compound, symmetry, system, theory, cell volume per atom [Å^3/atom], expt.
4H-Ge, P63/mmc, +1.5% biaxial strain in the (10-10) plane, GFN1-xTB (tight binding), 25, "unstrained Ge (Fd-3m): volume = 22.64 Å³/atom (298 K, diffraction)"